We ran rVV10 on AlCCr₂ MAX phase (remark: in its own antiferromagnetic order) and found that its net spin moment is 0.0 Bohr magnetons per atom.

When Co₃S₂Sn₂ [R-3m] is calculated with optB86b-vdW, the net spin moment is 0.1 Bohr magnetons per atom. In experiments on Co3S2Sn2 (R-3m), the saturation moment per atom is 0.1243 μB (powder, magnetisation).

We ran DFT (LDA) on C15 HfCo2 [Fd-3m] and found that its net spin moment is 0.0 Bohr magnetons per atom.

We ran PBE0 on Cu₂NiSn [Fm-3m] and found that its net spin moment is 0.0 Bohr magnetons per atom.

We ran MS2 on Cr₂Se₄Zn [Fd-3m] and found that its net spin moment is 0.9 Bohr magnetons per atom. Measurements on it find a saturation moment per atom of 0.8571 μB (spinel, 2 K, magnetisation).

We ran DFT-HSE06 on Ge₃Zr₅ [P6₃/mcm] and found that its net spin moment is 0.0 Bohr magnetons per atom.

We ran DFT-PBEsol on L10 MnPt (remark: in its own antiferromagnetic order) and found that its net spin moment is 0.0 Bohr magnetons per atom.

When O'3-NaNiO₂ [C2/m] is calculated with r2SCANh (remark: in its own antiferromagnetic order), the net spin moment is 0.0 Bohr magnetons per atom.

When AuBe5-type Ni₅Zr is calculated with DFT-PBE, the net spin moment is 0.1 Bohr magnetons per atom.

We ran DFT-PBEsol on cubic Laves phase Al₂Ce and found that its net spin moment is 0.3 Bohr magnetons per atom.

We ran AM05 on Ga₃Sc₅ [P6₃/mcm] and found that its net spin moment is 0.0 Bohr magnetons per atom.

When beta-FeO₄S is calculated with vdW-DF3-opt2 (remark: in its own antiferromagnetic order), the net spin moment is 0.0 Bohr magnetons per atom.

When dhcp La [P6₃/mmc] is calculated with B3LYP, the net spin moment is 0.0 Bohr magnetons per atom.

When LiFePO4 [Pnma] is calculated with DFT-HSE06 (remark: in its own antiferromagnetic order), the net spin moment is 0.0 Bohr magnetons per atom. Experimentally, LiFePO4 (Pnma) has a saturation moment per atom of 0.6286 μB (orthorhombic olivine, single crystal, in a saturating field, 5 K, pulsed-field magnetization).

When NaCl-type PYb is calculated with DFT-r2SCAN (remark: in its own antiferromagnetic order), the net spin moment is 0.0 Bohr magnetons per atom.

When C₃Fe₇ [Pnma] is calculated with MS2, the net spin moment is 1.4 Bohr magnetons per atom.

When A15 IrTi₃ [Pm-3n] is calculated with RPBE, the net spin moment is 0.0 Bohr magnetons per atom.

When GdFeO3 [Pnma] is calculated with DFT-r2SCAN (remark: in its own antiferromagnetic order), the net spin moment is 0.0 Bohr magnetons per atom. As measured, GdFeO3 (Pnma) has a saturation moment per atom of 0.0098 μB (orthoferrite, in a saturating field, weak ferromagnetic moment of canted antiferromagnet).

We ran revTPSS on A15 GeNb₃ [Pm-3n] and found that its net spin moment is 0.0 Bohr magnetons per atom.

When CCr₂Ge MAX phase is calculated with LAK (remark: in its own antiferromagnetic order), the net spin moment is 0.0 Bohr magnetons per atom.

We ran DFT-r2SCAN on CePt2 [Fd-3m] and found that its net spin moment is 0.3 Bohr magnetons per atom.

We ran OFR2 on Rh2Si [Pnma] and found that its net spin moment is 0.0 Bohr magnetons per atom.

We ran DFT-r2SCAN on rutile FeF2 [P42/mnm] (remark: in its own antiferromagnetic order) and found that its net spin moment is 0.0 Bohr magnetons per atom. Experiment gives FeF2 (amorphous) a saturation moment per atom of 1.3 μB (film, approximate; saturated at high field, below 21 K, magnetization).

When ZnCr2O4 [Fd-3m] is calculated with r2SCAN0 (remark: in its own antiferromagnetic order), the net spin moment is 0.0 Bohr magnetons per atom.

When yttrium iron garnet (Fe₅O₁₂Y₃) is calculated with PBE+D3, the net spin moment is 0.2 Bohr magnetons per atom. Experiment gives it a net moment of 0.25 μB/atom (roughly, at 5.5 K, by vibrating-sample magnetometry, on a single crystal).

We ran PBE0 on Rh2FeSn [I4/mmm] and found that its net spin moment is 1.1 Bohr magnetons per atom. When it is measured, the saturation moment per atom is 0.925 μB (tetragonally distorted Heusler, 4.2 K).

When alpha-Si₂U is calculated with DFT-HSE06 (remark: in its own antiferromagnetic order), the net spin moment is 0.0 Bohr magnetons per atom.

When crednerite CuMnO₂ is calculated with vdW-DF3-opt2 (remark: in its own antiferromagnetic order), the net spin moment is 0.0 Bohr magnetons per atom.

When Ru₂SiV [Fm-3m] is calculated with LAK (remark: in its own antiferromagnetic order), the net spin moment is 0.0 Bohr magnetons per atom.

When B35 FeGe is calculated with DFT-PBE (remark: in its own antiferromagnetic order), the net spin moment is 0.0 Bohr magnetons per atom. When FeGe (cubic B20, P213) is measured, the saturation moment per atom is 0.5 μB.

When C15 Laves phase TaV₂ is calculated with rev-vdW-DF2, the net spin moment is 0.0 Bohr magnetons per atom.

When Lu [P6₃/mmc] is calculated with MS2, the net spin moment is 0.0 Bohr magnetons per atom.